DFT results

Crystal; Space group; System; experiment; Functional; Remark; Result
ScAg2; -; (100) slab, about 7 Å thick, with Au for the outermost Ag; -; PBE; -; D(E) averaged from about 0.2 eV below to about 0.2 eV above E_F 0.769 states/eV per atom
potassium hexafluoronickelate(IV) (K2NiF6); Fm-3m, #225; -; formation enthalpy -1963 kJ/mol (at 298 K, by solution calorimetry); r²SCAN; -; formation energy per atom -2.48 eV/atom
SnSi7; Pm, #6; neutral Si vacancy (site 5 of 14), 32-atom cell, Sn-rich; -; revPBE; doubtful: it includes the strain energy of another functional's geometry; formation energy 1.85 eV
Ge2SbAuTe5(11-20) surface; P3m1, #156; 6.3 Å film; -; LDA; doubtful: it includes the strain energy of another functional's geometry; surface energy per unit area 0.51 J m⁻²
InGaSe2; P-3m1, #164; neutral H at an interstitial site, 32-atom cell, from the pure elements; -; r²SCAN+D3(BJ); -; formation energy 1.47 eV
Ti3Nb3Bi2; R32, #155; -; -; SevenNet-0 (machine-learned potential); -; "Voigt–Reuss–Hill shear modulus 27.49 GPa; Young's modulus (Voigt–Reuss–Hill average) 76.41 GPa; elastic stiffness constant C11 150.5 GPa; elastic stiffness constant C12 96.16 GPa; elastic stiffness constant C13 99.33 GPa; elastic stiffness constant C33 146.7 GPa"
CeTe3; Cmcm; sheet, 1 layer; -; PBE+D3(BJ); -; formation energy per atom -0.91 eV/atom
B3 aluminum arsenide; -; neutral As vacancy, 32-atom cell; -; r²SCAN; -; "total magnetic moment per cell 1 μ_B; highest spin magnetic moment among all atomic sites 0.050 μ_B"
wurtzite AlSb; P63mc; (10-10) surface, 11.3 Å film; AlSb (F-43m): ionisation energy 5.2 eV; PBE0@PBE; -; ionization potential (IP) 5.51 eV
WMoS2Te2; Cm, #8; 2D form, 2 layers; -; r²SCAN+rVV10; -; electron affinity χ 4.10 eV
Ti3W3Al2C4; P-3m1, #164; substitutional Hf impurity at the W site (3-fold site), 16.7% Hf; -; LDA; -; D(E) averaged from about 0.4 eV below to about 0.4 eV above E_F 0.385 states/eV per atom
SrAuSi3(100) surface; I4mm, #107; 8.8 Å film; -; PET-OMat-S (machine-learned potential); -; surface energy per unit area 0.65 J m⁻²
cadmium stannate (Cd2SnO4); -; (010) slab, about 10 Å thick, with Zn for the outermost Cd; -; PBE; -; electron affinity χ 5.74 eV
ScRu3C; Pm-3m, #221; substitutional Hf impurity at the Sc site, 25% Hf; -; PBE; -; D(E) averaged from about 0.4 eV below to about 0.4 eV above E_F 0.565 states/eV per atom
SnSi6C7; R3m; -; -; GFN1-xTB (tight binding); -; bulk modulus 201 GPa
Ba2ScSbO6; P4/mmm; -; -; PBE; -; "length of lattice vector a 4.156 angstrom; unit-cell parameter c 8.330 angstrom"
NiSiAs(110) surface; F-43m, #216; 3.9 Å film; -; revPBE; -; calculated band-gap energy 0.00 eV
Al6PAs5; Pm, #6; substitutional Zn impurity at the Al site (site 5 of 6), 1 in 12; -; PBEsol; -; substitution energy 1.28 eV
CdGePAs; R3m; (11-20) surface, 8.2 Å film; -; PET-OMAD-S (machine-learned potential); -; surface energy per unit area 0.47 J m⁻²
ferruccite (NaBF4); Cmcm; (001) surface, 6.9 Å film; -; PBEsol; -; calculated smallest valence-to-conduction band gap at the same k-point 8.117 eV
2H-molybdenum disulfide; -; substitutional In impurity at the Mo site, under +1% of biaxial strain in the (0001) plane, 1 in 8; -; PBE; -; calculated ε(lowest unoccupied) − ε(highest occupied) 0.000 eV
yttrium niobate (YNbO4); P21, #4; (100) facet, 15.3 Å film; -; PBEsol; -; ionization potential (IP) 6.83 eV
Zr2S3Se; P3m1, #156; neutral antisite Se on the S sublattice (site 3 of 3), 54-atom cell; -; HSE03; -; "calculated maximum bandgap in the neighbourhood of the Fermi energy 0.885 eV; calculated ε(lowest unoccupied) − ε(highest occupied) 0.885 eV"
NbWMo(010) surface; Fmm2, #42; 11.2 Å film; -; PBE; -; D(E) averaged from about 0.2 eV below to about 0.2 eV above E_F 0.728 states/eV per atom
In3PAs2; Imm2, #44; -; -; SevenNet-0 (machine-learned potential); -; bulk modulus 46 GPa
MoSTe; R3m; sheet, 1 layer; -; LDA; doubtful; electron affinity χ 5.14 eV
B2 CoFe; Pm-3m; Ni substituting for Co, 1 in 16; -; PET-OMat-S (machine-learned potential); -; substitution energy 0.33 eV
Sb2Te2S; -; 2D form; -; HSE06+D3(BJ); -; electron affinity χ 4.25 eV
molybdenum mononitride (MoN); P63/mmc, #194; neutral O at an interstitial site, 32-atom cell; -; PBE; doubtful: the k-mesh, or the interpolation on it, may be too coarse; D(E) averaged from about 0.4 eV below to about 0.4 eV above E_F 0.414 states/eV per atom
NbW2GeSi5; Cm, #8; neutral antisite Ge on the W sublattice (next to 2 Ge and 8 Si), 27-atom cell, from the pure elements; -; rev-vdW-DF2; -; formation energy 4.07 eV
Mg2H2O3; P-3m1; neutral O interstitial, 28-atom cell, from the pure elements; -; r²SCAN; doubtful: it includes the strain energy of another functional's geometry; formation energy 1.82 eV
NaBiSeTe; R3m, #160; -; -; SevenNet-0 (machine-learned potential); -; lowest optical-branch frequency at the BZ center (negative for an imaginary mode) 56.24 cm^-1